Calculated properties

- AgF6TlV (F-43m), biaxially strained by -1.5% in the (111) plane: r²SCAN a 8.498 Å, density 5.170 g/cm3, average nearest-neighbor distance ⟨dNN⟩ 2.039 Å, minimum distance from V to its nearest neighbors 1.852 Å, longest V–neighbour distance in the first coordination sphere 1.859 Å, strain perpendicular to the (111) plane 2.545 %
- Cd6Se5Te (P1): GGA-PBEsol a 4.278 Å, b-axis lattice constant 7.344 Å, unit-cell parameter c 10.71 Å, density 6.432 g/cm3, average nearest-neighbor distance ⟨dNN⟩ 2.665 Å
- Ag2Ba2InS2Se4Y (C2/m): HSE a 13.87 Å, b-axis lattice constant 4.199 Å, unit-cell parameter c 10.59 Å, density 5.783 g/cm3, average nearest-neighbor distance ⟨dNN⟩ 2.716 Å, lattice angle β of the conventional cell 90.63 degrees
- Ba2WO5 (Pnma), +0.5% biaxial strain in the (001) plane: HSE a 7.481 Å, b-axis lattice constant 5.756 Å, unit-cell parameter c 11.47 Å, density 7.240 g/cm3, average nearest-neighbor distance ⟨dNN⟩ 2.087 Å, minimum distance from Ba to its nearest neighbors 2.601 Å; vs measured: Ba2WO5 (Pnma): a = 7.383, b = 5.714, c = 11.47 Å (single crystal, single-crystal X-ray diffraction, on the paper's own axes)
- Au2BeF4 (I-42m): r²SCAN a 6.060 Å, density 7.891 g/cm3, average nearest-neighbor distance ⟨dNN⟩ 1.809 Å
- LuNbSe4 (C2/c), +1% biaxial strain in the (001) plane: r²SCAN a 8.156 Å, b-axis lattice constant 14.16 Å, unit-cell parameter c 6.400 Å, density 6.592 g/cm3, average nearest-neighbor distance ⟨dNN⟩ 2.568 Å, minimum distance from Se to its nearest neighbors 2.442 Å
- Mn4NiPd (Amm2): GGA-PBEsol a 3.952 Å, b-axis lattice constant 2.531 Å, unit-cell parameter c 13.23 Å, density 9.653 g/cm3, average nearest-neighbor distance ⟨dNN⟩ 2.418 Å
- Mn3Ni4Pt4 (Immm): GGA-PBEsol (remark: not the ground state) a 2.695 Å, b-axis lattice constant 3.530 Å, unit-cell parameter c 29.39 Å, density 14.02 g/cm3, average nearest-neighbor distance ⟨dNN⟩ 2.550 Å, minimum distance from Mn to its nearest neighbors 2.532 Å
- Ag8CaSr3 (C2), under 1 GPa: r²SCAN a 8.907 Å, b-axis lattice constant 8.172 Å, unit-cell parameter c 8.925 Å, density 6.599 g/cm3, average nearest-neighbor distance ⟨dNN⟩ 2.929 Å, minimum distance from Ag to its nearest neighbors 2.753 Å
- ScTi5N6 (C2/m), at 4 GPa: r²SCAN a 5.218 Å, b-axis lattice constant 9.033 Å, unit-cell parameter c 5.217 Å, density 5.276 g/cm3, average nearest-neighbor distance ⟨dNN⟩ 2.107 Å
- Al3BInN5 (Cm): HSE a 10.08 Å, b-axis lattice constant 3.058 Å, unit-cell parameter c 7.542 Å, density 4.505 g/cm3, average nearest-neighbor distance ⟨dNN⟩ 1.791 Å, lattice angle β of the conventional cell 118.7 degrees
- BiCo2MgO6 (R3): r²SCAN a 5.180 Å, unit-cell parameter c 13.00 Å, density 7.375 g/cm3, average nearest-neighbor distance ⟨dNN⟩ 1.952 Å, minimum distance from Mg to its nearest neighbors 2.086 Å, longest Mg–neighbour distance in the first coordination sphere 2.124 Å
- Ag2Te2O7 (Imma): r²SCAN a 7.291 Å, b-axis lattice constant 10.22 Å, unit-cell parameter c 7.568 Å, density 6.867 g/cm3, average nearest-neighbor distance ⟨dNN⟩ 1.992 Å, minimum distance from Ag to its nearest neighbors 2.301 Å; vs measured: a = 7.266, b = 10.143, c = 7.602 Å (on the paper's own axes)
- YMn2O6 (P-31m): r²SCAN a 4.891 Å, unit-cell parameter c 4.865 Å, density 4.856 g/cm3, average nearest-neighbor distance ⟨dNN⟩ 1.913 Å
- silicon diselenide (SiSe2) (Ibam), -0.75% [100] uniaxial strain: HSE06+D3 a 5.840 Å, b-axis lattice constant 10.49 Å, unit-cell parameter c 5.852 Å, density 3.446 g/cm3, average nearest-neighbor distance ⟨dNN⟩ 2.275 Å, minimum distance from Si to its nearest neighbors 2.275 Å; vs measured: SiSe2 (Ibam): a = 5.998, b = 9.669, c = 5.851 Å (diffraction, on the paper's own axes); unstrained SiSe2 (Ibam): density 3.65 g/cm³
- GaSiSnY (P4/mmm), biaxially strained by +1% in the (110) plane: r²SCAN a 4.321 Å, unit-cell parameter c 9.189 Å, density 5.913 g/cm3, average nearest-neighbor distance ⟨dNN⟩ 2.896 Å, minimum distance from Sn to its nearest neighbors 3.030 Å, longest Sn–neighbour distance in the first coordination sphere 3.557 Å